PbSnSeTe (R3m, rhombohedral); HISS; calculated minimum vertical band gap 0.528 eV
SnCa4GeS6 (C2/m, monoclinic); hybrid DFT (HSE06); calculated minimum vertical band gap 2.125 eV; directionally averaged hole effective mass (harmonic mean) 0.366 m₀
Cd2Ag3PO6 (C2/m, monoclinic); DFT (PBEsol); calculated minimum vertical band gap 0.339 eV
C5N4 (R3c, rhombohedral); HSE06+D3; calculated minimum vertical band gap 7.680 eV
CuBaSbTe3 (P21/m, monoclinic); DFT (PBEsol); calculated minimum vertical band gap 0.438 eV
AlScLa2O6 (P-6m2, hexagonal); DFT (PBEsol); calculated minimum vertical band gap 1.550 eV
ordered Hf0.8Zr0.2S2 (C2/m, monoclinic); HSE06+D3(BJ); calculated minimum vertical band gap 1.800 eV
C10F8 (P21/c), +2.4% uniaxial strain along [010], other dimensions held; HISS; calculated minimum vertical band gap 4.310 eV
zirconium pentatelluride (ZrTe5) (Cmcm, orthorhombic), -0.75% uniaxial strain along [001]; revPBE0; calculated minimum vertical band gap 0.534 eV; vs measured: unstrained ZrTe5 (Cmcm): band gap 0.04 eV (255 K, ARPES)
InGa5P2As4 (Pm), +2.4% biaxial strain in the (001) plane; DSH; calculated minimum vertical band gap 1.145 eV
PbSrTe2 (P4/mmm, tetragonal); optB88-vdW; calculated minimum vertical band gap 1.225 eV
Ca3PSb (Pmmn); hybrid DFT (HSE06); calculated minimum vertical band gap 1.321 eV; median energy of optical transitions 3.989 eV
BiMgKBr6 (P312, trigonal), at 3 GPa; DFT (PBEsol); calculated minimum vertical band gap 3.266 eV
Cu2CsP (I41/amd, tetragonal), at 2 GPa; WC; calculated minimum vertical band gap 0.762 eV
Mn3Na2Cl8 (R-3m, rhombohedral), spins 120° order; hybrid DFT (HSE06); calculated minimum vertical band gap 5.235 eV; largest local spin magnetic moment μ_spin 4.561 Bohr magnetons; ΔE vs. the calculation with initially parallel spins -2.611 meV per Mn atom
carbon dioxide (CO2) (Pnma, orthorhombic); HSE06+D3(BJ); calculated minimum vertical band gap 8.520 eV; directionally averaged hole effective mass (harmonic mean) 3.471 m₀